First-principles data

Formula, Symmetry, System, Method, Remark, Theoretical E_g [eV], observed
H8TiN2F6, P-3m1, -, DD-PBE0, -, 10.04, -
CdSr2GeN, "P2_1/m, #11", using the Sr2ZnGeN cell parameters, vdW-DF2, -, 0.00, -
GaB5P6, "P3m1, #156", "+3% equibiaxial strain in (10-10), other strain components zero", HSE, -, 0.00, -
Pu2O2S, "P-3m1, #164", -, HSE, -, 0.78, -
CS14, "R-3m, #166", at 1.5 GPa, r²SCAN+D3(BJ), -, 2.61, -
Sn2Al4IrCe, "P4/mmm, #123", -, HSE12s, -, 0.00, -
RhCoAs2, "P-3m1, #164", -, PBEsol+DMFT, -, 0.00, -
Sr2SnO4, P42/ncm, +0.5% uniaxial strain along [001], PBEsol0, -, 5.23, "unstrained Sr2SnO4 (Cmce): optical gap = 4.6 eV (roughly, at an unstated temperature, by optical absorption)"
Ni2InBi3, Amm2, on the lattice of Ag2InBi3, SOGGA, -, 0.00, -
C9H3BCl4F2N2, "P-1, #2", at 3 GPa, vdW-DF-cx, -, 1.40, -
NiAs-type AlAs, -, -2% strain applied along the [0001] axis, HSEsol+SOC, -, 0.00, "unstrained AlAs (cubic, F-43m): band gap = 2.16 eV (indirect)"
coesite (SiO2), -, -2.4% strain applied along the [001] axis, HSE, doubtful: a label or description may not fit the structure that was computed, 7.74, unstrained SiO2 (phase not stated): band gap = 9.0 eV (indirect)
ordered LaRhSi0.5Ge0.5N, "Imma, #74", -, PBEsol+DMFT, -, 0.00, -
BiHgBaNa, "F-43m, #216", -, HSE, -, 1.08, -
C14H8Se2, "P2_1/c, #14", biaxially strained by -1% in the (100) plane, TASK, -, 2.81, -
ordered ZnGa0.5Al0.5, "Pmma, #51", -, HSE, -, 0.00, -
Co3NiGe3Si, "R3, #146", biaxially strained by -2.4% in the (10-10) plane, HSE12s, -, 0.00, -
Pb3STe2, "Immm, #71", biaxially strained by +3% in the (010) plane, HSE, -, 0.95, -
Sc2Y3SiTe5, "C2/m, #12", biaxially strained by -1.6% in the (010) plane, r²SCAN+D3(BJ), -, 0.00, -
Ti3Nb, Pmmn, +2.25% shear strain between [100] and [010], LDA, -, 0.00, "unstrained Ti3Nb (phase not stated): band gap = 0 eV (a metal, no gap)"
SnPbLi2S2Se2, "P2, #3", "P2 configuration, 44% heteroatomic pairs", HSE, -, 2.63, -
SnGe2SSe5, Cm, +0.8% biaxial strain in the (001) plane, HSE06+D3, -, 0.96, -
Ti2W3Ta3, "Immm, #71", -, SG4, -, 0.00, -
ordered Ti2In0.5Ga0.5C, "R-3m, #166", using the Hf4InGaC2 cell parameters, HSE, -, 0.00, -